calcium oxide (CaO) (structure from r2SCAN relaxation) was studied in r2SCAN with independent particles and r2SCAN's gap, at long wavelengths, where its index of refraction equals 1.89 and its birefringence Δn equals 0.000. When it is measured, the refractive index is 1.8396 (cubic, single crystal, at 589 nm, 298 K). Sr2ZnSn2OS6 (P-421m) was studied in AM05, where its mean atomic volume equals 24.7 Å^3/atom. monoclinic potassium chlorate (P2₁/m, No. 11) was studied in PBE, where its unit-cell edge length a equals 4.747 Å, its lattice parameter b equals 5.737 Å, its c-axis length equals 7.414 Å and its unit cell parameter beta equals 110.47 deg. Experiment gives KClO3 (P21/m) a = 4.657, b = 5.591, c = 7.099 Å (single crystal, single-crystal X-ray diffraction, on the paper's own axes). L12 LaPd₃ (Pm3̄m, No. 221) was studied in LAK, where its formation enthalpy equals -0.77 eV atom⁻¹. Within BEEF-vdW, Reuss's bound, as under hydrostatic pressure, szomolnokite (FeSO4·H2O) (C2/c) is found to have a bulk modulus B0 of 42 GPa. In experiments on it, the bulk modulus is 45.2 GPa (high-pressure XRD). Within PBE+D3, orthorhombic cesium gadolinium mercury selenide CsGdHgSe₃ (Cmcm, No. 63) is found to have a Gd spin magnetic moment ms of 6.88 Bohr magnetons. Within HSEsol, cubic strontium hexaboride (SrB₆) (Pm3̄m, No. 221) is found to have a computed band gap of 0.33 eV. Measurements on SrB6 (Pm-3m) find a band gap of 1.15 eV (cubic hexaboride, single crystal, ARPES). Within BLYP, dwornikite (NiSO₄·H₂O) is found to have a bulk modulus B0 of 56 GPa. In the lab, it shows a bulk modulus of 60 GPa (monoclinic kieserite type (alpha), high-pressure crystallography). tetragonal triuranium silicide (U₃Si) (I4/mcm, No. 140) was studied in PET-OMat (a learned potential that was trained on PBE), at its own relaxed structure and not DFT's, where its mean atomic volume equals 19.1 Å^3/atom. Experimentally, U3Si (I4/mcm) has a volume of 19.77 Å³/atom (diffraction). Within MS2, 1T-HfTe2 (P-3m1) is found to have a formation enthalpy of -0.83 eV atom⁻¹. Within RPBE, BaEr2CuO5 (Pnma) is found to have a formation enthalpy of -2.54 eV atom⁻¹. FeB-type titanium monoboride was studied in LAK, where its formation enthalpy equals -0.87 eV atom⁻¹. Experiment gives it a formation enthalpy of -38.3 kcal/mol (298 K, high-temperature equilibrium).